strontium gallium hydride (SrGa2H6) in No. 160 by r²SCAN+D3(BJ) -> crystallographic density Dx 2.922 g/cc, average nearest-neighbour interatomic distance 1.735 angstrom, lattice parameter a 4.997 angstrom, c lattice constant 18.38 angstrom, mean distance between the strontium site and the 18 closest atoms 3.083 angstrom
ordered In0.5Ga0.5SbO4 in No. 2 by r2SCAN meta-GGA -> crystallographic density Dx 6.678 g/cc, average nearest-neighbour interatomic distance 1.985 angstrom, lattice parameter a 4.709 angstrom, lattice parameter b 5.622 angstrom, c lattice constant 5.649 angstrom, average distance between Ga and its 6 nearest neighbours 2.016 angstrom
Pt5Al3 intermetallic in No. 65 by r2SCAN meta-GGA -> crystallographic density Dx 15.06 g/cc, average nearest-neighbour interatomic distance 2.603 angstrom, lattice parameter a 7.392 angstrom, lattice parameter b 7.967 angstrom, c lattice constant 3.955 angstrom, average first-shell bond length around the Pt site 2.768 angstrom [lab value: Pt5Al3 (Pbam): density 15.342 g/cm³ (X-ray)]
HfCuAg3Zn in R3m by r2SCAN meta-GGA -> crystallographic density Dx 10.36 g/cc, average nearest-neighbour interatomic distance 2.706 angstrom, lattice parameter a 5.321 angstrom, c lattice constant 12.37 angstrom, mean distance between the silver site and the 6 closest atoms 2.631 angstrom
Al2Na2PoTe3 in No. 42 by r2SCAN meta-GGA -> crystallographic density Dx 4.777 g/cc, average nearest-neighbour interatomic distance 2.859 angstrom, lattice parameter a 6.903 angstrom, lattice parameter b 11.78 angstrom, c lattice constant 11.83 angstrom, average distance between Po and its 2 nearest neighbours 2.733 angstrom
half-Heusler NiZnSb by r2SCAN meta-GGA -> crystallographic density Dx 8.025 g/cc, average nearest-neighbour interatomic distance 2.547 angstrom, lattice parameter a 5.882 angstrom, mean distance between the zinc site and the 4 closest atoms 2.547 angstrom
ordered ZnSnSb1.5P0.5 in No. 5 by r2SCAN meta-GGA -> crystallographic density Dx 5.463 g/cc, average nearest-neighbour interatomic distance 2.527 angstrom, lattice parameter a 13.73 angstrom, lattice parameter b 6.155 angstrom, c lattice constant 6.137 angstrom, angle between the a and c axes of the conventional cell 116.4 °
ordered K0.5Rb0.5Au in No. 123 by r2SCAN meta-GGA -> crystallographic density Dx 6.671 g/cc, average nearest-neighbour interatomic distance 3.429 angstrom, lattice parameter a 4.027 angstrom, c lattice constant 7.959 angstrom, mean distance between the potassium site and the 14 closest atoms 3.652 angstrom
potassium metaplumbate in No. 36 by DFT (PBEsol) -> crystallographic density Dx 5.012 g/cc, average nearest-neighbour interatomic distance 2.289 angstrom, lattice parameter a 10.63 angstrom, lattice parameter b 6.933 angstrom, c lattice constant 5.998 angstrom, mean distance between the potassium site and the 6 closest atoms 2.819 angstrom [lab value: a = 10.64, b = 7.09, c = 5.98 Å (on the paper's own axes)]
ordered Al0.5Ga0.5Sb in No. 160, 1 + 1 superlattice by r2SCAN meta-GGA -> crystallographic density Dx 4.842 g/cc, average nearest-neighbour interatomic distance 2.662 angstrom, lattice parameter a 4.354 angstrom, c lattice constant 21.32 angstrom, average distance between Ga and its 4 nearest neighbours 2.663 angstrom, average distance between Al and its 4 nearest neighbours 2.669 angstrom
Au4Al in C2/m by DFT (PBEsol) -> crystallographic density Dx 16.34 g/cc, average nearest-neighbour interatomic distance 2.643 angstrom, lattice parameter a 9.847 angstrom, lattice parameter b 3.252 angstrom, c lattice constant 6.931 angstrom, angle between the a and c axes of the conventional cell 131.8 ° [lab value: Au4Al (cubic): density 16.38 g/cm³ (X-ray density from lattice constant)]
Ba2LuFeO6 in Fm-3m by HSE06 hybrid DFT (remark: not the ground state) -> crystallographic density Dx 7.480 g/cc, average nearest-neighbour interatomic distance 2.099 angstrom, lattice parameter a 8.113 angstrom, mean distance between the lutetium site and the 6 closest atoms 2.192 angstrom